* CsCuS (space group P6$_{3}$/mmc): PBEsol V/N 24 Å³ per atom
* Hg$_{2}$MgSe$_{3}$ (space group P6$_{3}$mc): PBEsol C$_{44}$ 11.42 GPa, ν (Hill average) 0.376, polycrystalline longitudinal elastic wave velocity v$_{l}$ 3.202 km/s, speed of sound (shear waves, polycrystal) 1.427 km/s, elastic Debye temperature θ$_{D}$ 157.9 K
* ordered Mg$_{0.25}$Zn$_{0.75}$S$_{0.625}$Se$_{0.375}$ (space group P3m1): PET-OMat-S (machine-learned potential) heat of formation -0.9 eV/atom
* Bi$_{2}$Sr$_{3}$ (space group P$\bar{3}$m1): HSE12s frequency of the lowest Γ-point optical mode (negative values denote imaginary frequencies) 55.83 cm^-1
* CTiV (space group P3m1), 3/3 superlattice: GFN1-xTB (tight binding) V/N 11 Å³ per atom
* B3 BeSe, under biaxial strain of +2.4% in the (111) plane: GFN1-xTB (tight binding) strain energy 13.04 meV atom⁻¹, ⟨σ$_{∥}$⟩ (tension positive) 4.883 GPa
* SnTe$_{4}$Ti (space group P3m1), under biaxial strain of -0.75% in the (0001) plane: rVV10 density of states N(E) averaged over approximately E$_{F}$ ± 0.2 eV 0.670 states/eV per atom, strain energy 0.534 meV atom⁻¹, ⟨σ$_{∥}$⟩ (tension positive) -0.459 GPa
* GaMgRu (space group Pmmm), under biaxial strain of +1.6% in the (100) plane: r²SCAN (remark: without LO-TO splitting) highest-frequency Γ mode without LO–TO splitting 304 cm^-1
* ordered Zn$_{0.5}$Hg$_{0.5}$Te$_{0.5}$Se$_{0.5}$ (space group Cm): mTASK electron effective mass m* 0.08 mₑ
* VSe (space group P63/mmc), +1% uniaxial strain along [0001]: MACE-MPA-0 (machine-learned potential) (remark: not the ground state) V/N 18 Å³ per atom [experiment: unstrained VSe (P63/mmc): volume 16.59 Å³/atom (diffraction)]
* AgZnSH (space group R-3m): r²SCAN computed VBM–CBM gap 2.0 eV
* Br$_{4}$Cu$_{2}$LiTl (space group I222): HSE06 computed minimum direct band gap 3.755 eV